## F1 Mg6 N1 Si1 Sn1 (No. 216)
LDA results
remark: doubtful: it includes the strain energy of another functional's geometry
E_f: -0.8 eV per atom

## Au5 In1 (No. 155)
AM05 results
remark: doubtful: it includes the strain energy of another functional's geometry
E_f: -0.1 eV per atom

## Hf1 La2 Li2 Pt4 Zr1 (No. 21)
r2SCAN results
θD^el: 156.2 K

## hexagonal delafossite ScCuO2, -0.75% uniaxial strain along [0001]
HSE06 results
a-axis lattice constant: 3.237 Å
lattice constant c: 11.32 Å
crystal density: 4.543 g/cm³
mean distance to the closest neighbouring atom: 1.901 Å
shortest center-to-vertex distance in the Cu coordination polyhedron: 1.828 Å
first-shell Cu bond distance (max.): 1.828 Å
measured: unstrained ScCuO2 (P63/mmc): a = 3.223, c = 11.413 Å

## Al4 Ga2 La1 Zn1 (No. 123)
MACE-MPA-0 (machine-learned potential) results
E_f: -0.3 eV per atom

## Cu2 Mn1 Pt2 (No. 166)
mBEEF results
remark: not the ground state
net magnetic moment μ: 0.8 μ_B/atom

## Ca2Ag (Pnma)
r2SCAN results
density of states within about 0.4 eV of the Fermi energy: 0.742 states/eV per atom
energy per atom referenced to the I4/mcm structure: 11.62 meV atom⁻¹

## Al6 Cu1 Ni2 Pt3 (No. 65)
r2SCAN results
cell volume per atom: 13 Å³ per atom

## Co1 Hf3 Ni1 Si4 (No. 8)
HSE06 results
E_f: -0.7 eV per atom

## Ga1 Pd2 Y4 Zn1 (No. 166)
PBEsol results
density of states within about 0.2 eV of the Fermi energy: 0.630 states/eV per atom
Voigt–Reuss–Hill shear modulus: 31.27 GPa
Hill Young's modulus EH: 83.52 GPa
C11: 130.1 GPa
C12: 64.23 GPa
C13: 60.11 GPa

## Pb5 S6 Sn1 (No. 10), at 1.5 GPa
r2SCAN results
first-shell S bond distance (max.): 2.982 Å
volumetric change: -2.439 %

## Cd1 Hg1 S4 Zn2 (No. 5)
HSE06 results
calculated bandgap: 2.1 eV

## P1 Se1 Sn1 (No. 52)
rev-vdW-DF2 results
calculated smallest valence-to-conduction band gap at the same k-point: 1.115 eV

## Sn2BiTeSe3 (C2)
HSE06 results
calculated bandgap: 0.0 eV

## Rb2 Se1 Sn1 Te1 (No. 11)
PET-OMat-S (machine-learned potential) results
Voigt–Reuss–Hill shear modulus: 5.08 GPa
Hill Young's modulus EH: 13.26 GPa
Poisson's ratio from the Hill-averaged bulk and shear moduli: 0.305
vL (polycrystal): 2.214 km/s
vt (polycrystal): 1.173 km/s
θD^el: 110.0 K

## Co6TiSi4 (P-6m2)
r2SCAN results
density of states within about 0.4 eV of the Fermi energy: 0.688 states/eV per atom

## Hf2MnIr2NiAl2 (P-4m2), on the lattice of Ti2MnIr2NiAl2
BLYP results
density of states within about 0.2 eV of the Fermi energy: 0.442 states/eV per atom

## Ag2 Bi2 O4 Se2 Zr1 (No. 139), -1.5% biaxial strain in the (001) plane
mBJ results
harmonic average of the effective mass of holes over crystal directions: 0.626 mₑ

## trinickel boride (Ni3B) (No. 121)
r2SCAN results
cell volume per atom: 9 Å³ per atom
measured: Ni3B (Pnma): volume 9.48 Å³/atom (293 K, diffraction)

## NbV4Rh5 (P4/mmm)
optPBE-vdW results
remark: doubtful: it includes the strain energy of another functional's geometry
E_f: -0.4 eV per atom

## Sb2S3 (R-3c), at 1.5 GPa
PBEsol results
remark: doubtful: it relaxed to a cell whose proportions differ from the given one's by over 8%
electron band mass: 0.19 mₑ

## Cr2 Ir1 O8 Sb1 (No. 65), on the lattice of IrCr2BiO8
r2SCAN results
remark: doubtful
density of states within about 0.4 eV of the Fermi energy: 0.204 states/eV per atom
spin polarization near the Fermi level: 81.26 %
largest local magnetic moment (spin contribution): 2.716 Bohr magnetons

## Cu2 O3 S1 (No. 14)
r2SCAN results
remark: doubtful
harmonic average of the effective mass of holes over crystal directions: 4.229 mₑ

## hafnium germanate (HfGeO4) (No. 65), -2.4% biaxial strain in the (100) plane
HSE06 results
a-axis lattice constant: 6.553 Å
unit-cell parameter b: 6.456 Å
lattice constant c: 2.967 Å
crystal density: 8.339 g/cm³
mean distance to the closest neighbouring atom: 1.917 Å
shortest center-to-vertex distance in the O coordination polyhedron: 1.891 Å

## SrGeS2O8 (R-3m)
HSE06 results
calculated bandgap: 5.2 eV

## Ag8 Bi1 In3 (No. 160)
r2SCAN results
remark: doubtful: the k-mesh, or the interpolation on it, may be too coarse
density of states within about 0.4 eV of the Fermi energy: 0.280 states/eV per atom

## Pd3Si4 (C2/m), +3% biaxial strain in the (100) plane
r2SCAN results
first-shell Pd bond distance (max.): 2.756 Å
perpendicular strain ε⊥ along the (100) normal: -3.138 %

## As1 Au5 V1 (No. 123), on the lattice of VPd5As
r2SCAN results
density of states within about 0.2 eV of the Fermi energy: 0.560 states/eV per atom
spin polarization near the Fermi level: 38.13 %
largest local magnetic moment (spin contribution): 2.550 Bohr magnetons
local orbital moment on the most magnetic species: 0.065 Bohr magnetons

## tetragonal copper cadmium germanium selenide, -4.5% biaxial strain in the (100) plane, other dimensions held
HSE06 results
calculated bandgap: 1.1 eV
measured: unstrained Cu2CdGeSe4 (α, stannite type, I-42m): band gap 1.29 eV

## Cd1 F4 H2 (No. 70)
vdW-DF2 results
B0: 65 GPa

## B1 F5 Pb1 (No. 31)
r2SCAN results
remark: doubtful
electron band mass: 1.74 mₑ

## Sn4S4Se3Te (P3m1)
rev-vdW-DF2 results
cell volume per atom: 25 Å³ per atom